Calculated properties

We ran the RPA on formation and cohesion (on r2SCAN's orbitals) on tetragonal Sr₃Ta₂O₇ (I4/mmm, No. 139) and found that its cohesive energy by the RPA is 6.23 eV per atom and its formation energy by the RPA is -3.07 eV per atom. We ran r2SCAN+rVV10 on orthorhombic CaPtSb (Pnma, No. 62) and found that its formation energy is -1.08 eV per atom. When tetragonal MgGa₂Se₄ (I4̄, No. 82) is calculated with r2SCAN+rVV10, the formation energy is -0.93 eV per atom. When monoclinic CaSb₂F₈ (C2, No. 5) is calculated with r2SCAN+rVV10, the computed band gap is 5.18 eV. When rhombohedral Mn₄Co₃ (R3̄, No. 148) is calculated with DFT-r2SCAN, the density is 7.91 g/cm³, the energy above competing phases is 49 meV/atom, the cohesive energy is 4.03 eV/atom and the states at Fermi level is 0.56 per eV per atom. We ran r2SCAN's harmonic phonons on Mg2SeS (P-4m2) and found that its zero-point shift of the gap at a fixed lattice, with r2SCAN's phonons is -210 meV and its shift of the gap at 300 K at a fixed lattice, with r2SCAN's phonons is -389 meV. We ran DFT-r2SCAN on Ba2B10O17 (P-1) and found that its volume is 10.8 Å³ per atom. Experimentally, Ba2B10O17 (P-1) has a volume of 10.64 Å³/atom (296 K, diffraction). We ran DFT-r2SCAN on tetragonal Fe₁₃Co₃ (P4/mmm, No. 123) and found that its magnetisation μ0M in r2SCAN is 2.50 T. When orthorhombic CsAsCl₄ (Pbcm, No. 57) is calculated with DFT-r2SCAN, the net magnetic moment is 0.00 μB per atom. We ran DFT-r2SCAN on monoclinic CrMnSi₂ (P2₁, No. 4) and found that its largest atomic moment is 1.81 μB, its magnetisation is 0.73 T, its size of the spin polarisation at Fermi level is 77 % and its lead of parallel spins over the best other order is 37 meV per magnetic atom. We ran G0W0 from r2SCAN on RaSiO3 (P-1) and found that its computed excess of the least direct gap over the band gap by G0W0, before the exciton is 0.00 eV. We ran DFT-HSE06 on tetragonal MgSnN₂ (I4̄2d, No. 122) and found that its computed least direct gap is 2.18 eV. In the lab, MgSnN2 (alloy, Fm-3m) shows a band gap of 2.3 eV. When the (111) surface of PdSe6I2 (P-1) is calculated with r2SCAN+rVV10, the surface energy is 0.19 J/m². We ran r2SCAN+rVV10 on cubic Na₂Sn₂Se₃ (I2₁3, No. 199) and found that its formation energy is -0.80 eV per atom. When orthorhombic C₄N₄Te (P2₁2₁2₁, No. 19) is calculated with DFT-HSE06, the computed least direct gap is 2.25 eV. We ran PBEsol+DMFT at 600 K with a fixed double counting, paramagnetic on rhombohedral Mn₄Co₈GaSi₃ (R3̄m, No. 166) and found that its paramagnet's gap by DMFT is 0.0 eV, its largest instantaneous local moment along one axis by DMFT is 3.51 μB and its paramagnet's largest lasting local moment along one axis by DMFT is 3.31 μB. We ran DFT-HSE06 on cubic AcAlO₃ (Pm3̄m, No. 221) and found that its bulk modulus in HSE06 is 204 GPa, its shear modulus in HSE06 is 136 GPa and its Young's modulus in HSE06 is 333 GPa. When hexagonal SrGa₂ (P6/mmm, No. 191) is calculated with DFT-r2SCAN, the formation energy is -0.60 eV per atom. We ran DFT-r2SCAN on the (201) surface of LaPd2Al2 (P4/nmm) and found that its surface energy is 1.32 J/m². We ran r2SCAN+rVV10 on rhombohedral Bi₂Po₃ (R3̄m, No. 166) and found that its net magnetic moment is 0.00 μB per atom. We ran DFT-r2SCAN on the monoclinic MoRu₂ (201̄) surface (C2/m, No. 12) and found that its surface energy is 2.49 J/m². We ran diffusion Monte Carlo on cohesion (with LDA's fixed nodes, against r2SCAN+rVV10) on CaC2-III (C2/m) and found that its correction by diffusion Monte Carlo to the cohesive energy is -0.10 eV per atom. When C-type La₂O₃ is calculated with r2SCAN+U, the formation energy is -3.77 eV per atom. Experimentally, La2O3 (P-3m1) has a formation enthalpy of -1794.1 kJ/mol (298 K). We ran the RPA on the bulk modulus (on r2SCAN's orbitals) on HgGa4P4Se (R3m) and found that its bulk modulus by the RPA is 82.2 GPa. We ran the RPA on a second structure type (on r2SCAN's orbitals) on wurtzite InAs (P6₃mc, No. 186) and found that its relative energy of the rock-salt form by the RPA is 201 meV per atom. When orthorhombic V₄O₉ (Pnma, No. 62) is calculated with DFT-r2SCAN, the shear modulus is 48.1 GPa and the Young's modulus is 127 GPa. We ran DFT-r2SCAN on LiMnIrH6 (Cm) and found that its net magnetic moment is 0.00 μB per atom. We ran DFT-HSE06 on tetragonal ErZnAsO (P4/nmm, No. 129) (remark: 4f levels left out) and found that its computed least direct gap is 1.76 eV. We ran DFT-r2SCAN on CeNiC2 (Amm2) and found that its volume is 13.2 Å³ per atom. We ran DFT-r2SCAN on the orthorhombic CrGa₄ (201) surface (Pnnm, No. 58) and found that its surface energy is 0.81 J/m². When cubic ScAlO₃ (Pm3̄m, No. 221) is calculated with evGW0 from r2SCAN, the least direct gap by evGW0 is 4.84 eV. When CaB2C2 (I4/mcm) is calculated with diffusion Monte Carlo on cohesion (with LDA's fixed nodes), the cohesive energy by diffusion Monte Carlo is 6.24 eV per atom.